According to MACE-MPA-0 (machine-learned potential), Ta2WCo9 (R3m) (+1.5% biaxial strain in the (10-10) plane, other dimensions held) has an energy relative to the unstrained structure of 9.033 meV atom⁻¹ and a mean in-plane normal stress in the tension-positive convention of 7.737 GPa.
According to rVV10, MnSnSe4 (P2/m) (spins parallel) has a lattice parameter a of 6.270 Å, a unit-cell edge length b of 3.749 Å, a c-axis lattice parameter of 6.631 Å, a mass per unit volume of 5.507 g/cc and a mean nearest-neighbour (NN) spacing of 2.570 Å.
At the DFT (PBEsol) level, NaMgSb (P4/nmm) shows a reciprocal of the direction-averaged inverse hole effective mass of 0.386 m0.
At the PBEsol+DMFT level, Fe3Pt (P2/m) (on the lattice of Fe3Ni) shows a largest local d moment surviving at long times in the paramagnet of 1.883 μB and a largest unscreened (instantaneous) d-shell local moment of 2.371 μB.
According to DFT-LDA, Mn4SiC2As (P-6m2) (remark: not the ground state; doubtful) has a single-crystal elastic constant C44 of 70.28 GPa, a spin-orbit-induced magnetic anisotropy energy (positive for an easy axis) of 0.005 meV atom⁻¹, a Ku of 0.080 MJ/m³, an orbital magnetic moment μL of the most magnetic species of -0.001 μB, a Poisson's ratio (Hill) of 0.342 and a polycrystalline longitudinal sound velocity of 6.506 km s⁻¹.
At the hybrid DFT (HSE06) level, Ni3CuInBi (P-6m2) shows a V/N of 14.8 Å3/atom.
At the DFT (PBEsol) level, AlGa3Sn4O14 (P1) shows a formation energy per atom of -1.85 eV atom⁻¹.
At the MACE-MPA-0 (machine-learned potential) level, BaTiAs2O8 (P-3) shows a B0 of 40 GPa.
At the MACE-MPA-0 (machine-learned potential) level, TiCoCu4 (F-43m) shows a V/N of 12.5 Å3/atom.
According to TASK, TiVCr2N4 (Pmmm) (P = 6 GPa) has a net magnetization of 0.93 μ_B/atom.
According to PBEsol+DMFT, FeNi3 (I4/mmm) has a largest local d moment surviving at long times in the paramagnet of 2.459 μB and a largest unscreened (instantaneous) d-shell local moment of 2.707 μB.
At the hybrid DFT (HSE06) level, B1 YN ([001] axis strained by +2%, remaining dimensions unchanged) shows a calculated E_gap of 1.08 eV. Measurements on unstrained YN (Fm-3m) find a band gap of 1.5 eV.
At the MACE-MPA-0 (machine-learned potential) level, WMoCo6 (P-6m2) shows a single-crystal elastic constant C44 of 109.0 GPa, a Poisson's ratio (Hill) of 0.279, a polycrystalline longitudinal sound velocity of 6.230 km s⁻¹, a polycrystalline transverse sound velocity of 3.451 km s⁻¹ and a θD from elastic constants of 506.0 K.
According to DFT (PBEsol), PtAu8 (I4/mmm) has an electronic DOS in a window of about ±0.2 eV centered on the Fermi energy of 0.303 states/eV per atom, a modulus of rigidity (Hill average) of 28.77 GPa, a Young's modulus (Voigt–Reuss–Hill average) of 82.07 GPa, a single-crystal elastic constant C11 of 228.3 GPa, a single-crystal elastic constant C12 of 152.3 GPa and a single-crystal elastic constant C13 of 175.4 GPa.
According to hybrid DFT (HSE06), In2Ga2PAsSb2 (Amm2) has a calculated direct band gap of 0.221 eV.
According to DFT (r2SCAN), Ir5NiSe8 (F-43m) (on the lattice of Co5NiSe8) has a mean nearest-neighbour (NN) spacing of 2.262 Å and a mean radius of the first coordination shell around the iridium site of 2.385 Å.
At the v2-sregTM level, LiMg2La (Fm-3m) shows an electronic DOS in a window of about ±0.2 eV centered on the Fermi energy of 0.618 states/eV per atom and a Fermi velocity averaged over the Fermi surface of 3.425 10⁵ m/s.
According to DFT (r2SCAN), MoZn2 (Cmcm) has a V/N of 14.5 Å3/atom.
According to evGW@r2SCAN, Ta2O5 (C2/m) has a calculated direct band gap of 6.202 eV. Experiment gives Ta2O5 (Amm2) a band gap of 4.0 eV (powder, diffuse reflectance).
At the WC level, In2TaNbO8 (P2) shows a reciprocal of the direction-averaged inverse hole effective mass of 1.971 m0.
According to DFT (PBEsol), Ta3W3Ru2 (Immm) (remark: without LO-TO splitting) has a maximum zone-center phonon frequency (no LO-TO splitting) of 223 cm-1.
According to DFT (PBEsol), SrPtCu4 (P-6m2) has an electronic DOS in a window of about ±0.2 eV centered on the Fermi energy of 0.279 states/eV per atom.
At the r2SCAN+SOC level, Hf3InC (Cmcm) (remark: doubtful: it includes the strain energy of another functional's geometry) shows a formation energy per atom of -0.67 eV atom⁻¹.
According to DFT (PBEsol), Fe2CoNiB4 (Amm2) (ε_biax = +1% in the (010) plane, all other strains zero) has a calculated E_gap of 0.00 eV.